Computed values

Ba2Sb2As3P (P1, No. 1) by DFT-PBEsol → formation energy -0.62 eV per atom
TiWCN (P3, No. 143) by BEEF-vdW → density of states within about 0.4 eV of the Fermi level 0.354 states/eV per atom
scheelite-type yttrium orthovanadate by DFT-PBEsol → volume 11.6 Å³ per atom; vs measured: YVO4 (I41/amd): volume 13.28 Å³/atom (diffraction)
IrPdGe2 (Pmn21, No. 31), (100) surface, 10.9 Å film by DFT-PBEsol → density of states within about 0.2 eV of the Fermi level 0.366 states/eV per atom
Mo3Pd13 (Amm2, No. 38), substitutional Cu impurity at the Pd site (site 1 of 7), 1 in 26 by DFT-PBEsol → density of states within about 0.4 eV of the Fermi level 0.885 states/eV per atom
TiNiAg (I4mm), Zn substituting for Ni, 1 in 9 by hybrid DFT (HSE06) → substitution energy 0.63 eV
Y3Al2 (P4/mbm, No. 127), neutral Y vacancy defect (6-fold site), 30-atom cell, Y-rich by rev-vdW-DF2 (remark: doubtful: it includes the strain energy of another functional's geometry) → formation energy 3.17 eV
V8N (P42/mnm, No. 136), (100) surface, 8.6 Å film by HISS (remark: doubtful: it includes the strain energy of another functional's geometry) → surface energy 3.12 J/m²
BaSrO2 (P-6m2) by SevenNet-0 (machine-learned potential) → volume 19.6 Å³ per atom
Pb4SSe3 (P4/mmm, No. 123), substitutional As impurity at the Se site (site 2 of 2), 1 in 12 by DFT (r2SCAN) (remark: doubtful) → net spin moment of the cell 0.262 μB, largest spin moment on one atom 0.054 μB
Ca2LaSbO6 (P21/c, No. 14), (001) surface, 4.1 Å film by HISS+SOC → electron affinity 1.59 eV
FeTeO3F (P21/c, No. 14), neutral Cu interstitial defect, 48-atom cell by DFT (r2SCAN) (remark: not the ground state) → largest shift of a host atom 0.308 Å
MnFe5Co2Ni2 (P4mm, No. 99) by PET-OMat-S (machine-learned potential) → formation energy 0.01 eV per atom
LiZn2AlO4 (I-42m, No. 121), substitutional Pb impurity at the Al site, 1 in 5 by rev-vdW-DF2 → net spin moment of the cell 0.925 μB, largest spin moment on one atom 0.135 μB
Ag2S (P212121), (001) surface, 10.6 Å film by DFT (r2SCAN) → surface energy 0.45 J/m²
W3Se2Te4 (P3m1, No. 156), substitutional N impurity at the Se site (site 2 of 2), 1 in 8 by DFT (LDA) (remark: doubtful: the moment doesn't fit the electron count, so bands are partly filled on this k-mesh) → net spin moment of the cell 0.617 μB, largest spin moment on one atom 0.122 μB
Ba2F5 (Ibam, No. 72), substitutional S impurity at the F site (site 2 of 3), 1 in 20 by vdW-DF (remark: doubtful: the average over energy may be far from the value at the Fermi level itself, and can even change the other way) → density of states within about 0.4 eV of the Fermi level 0.254 states/eV per atom
Nb7V (I4/mmm, No. 139), substitutional Cr impurity at the vanadium site, 1 in 4 by DFT-PBEsol → substitution energy 0.18 eV
PtPdNi2, slab model of the (11-20) surface, about 8 Å thick, with Zn for the outermost Pd by DFT (r2SCAN) → magnetic moment 0.52 μB per atom
Mg2CuInSe4 (Cm, No. 8), substitutional Sn impurity at the In site, 1 in 6 by DFT-PBEsol → substitution energy 0.84 eV
CdZn5O6 (Cm) by DFT (r2SCAN) → lattice constant a 17.10 Å, lattice constant b 3.262 Å, lattice constant c 5.686 Å, β of the conventional cell 109.4 °
Zr3Hf3Ge2P (P-62m, No. 189) by PET-OMAD-S (machine-learned potential) → volume 18.8 Å³ per atom
SrSnZnSb2 (Cmc21, No. 36) by DFT (LDA) → volume 27.6 Å³ per atom
LaPd6Te2 (I4mm, No. 107), (100) surface, 6.2 Å film by BEEF-vdW → density of states within about 0.2 eV of the Fermi level 0.565 states/eV per atom